{"formula": "post-titanite CaGe2O5", "xc": "HSE", "formation energy [eV/atom]": -2.14}
{"formula": "(NH4)2K10LiZn6RhF28", "sg": "#1", "xc": "r2SCAN+rVV10", "formation energy [eV/atom]": -2.42}
{"formula": "CdSc2S4", "sg": "#227", "xc": "r2SCAN+rVV10", "formation energy [eV/atom]": -1.83}
{"formula": "YAl2", "sg": "#191", "xc": "r²SCAN", "formation energy [eV/atom]": -0.54, "experiment": "YAl2 (Fd-3m): formation enthalpy = -160 kJ/mol (give or take 0.026, at 298 K, by high-temperature Calvet calorimetry)"}